Computed values

wurtzite MnTe
functional: DFT (r2SCAN)
maximum local magnetic moment: 4.37 Bohr magnetons
saturation magnetic polarisation J_s: 0.00 T
energy of the lowest non-ferromagnetic order relative to the ferromagnetic state: -91 meV per magnetic atom
lab value: MnTe (hexagonal NiAs type, P63/mmc): ordered moment = 4.8 μB (for Mn, neutron diffraction)

BiBr5CsTl in Ima2, #46
functional: r2SCAN+rVV10
calculated smallest direct gap: 2.73 eV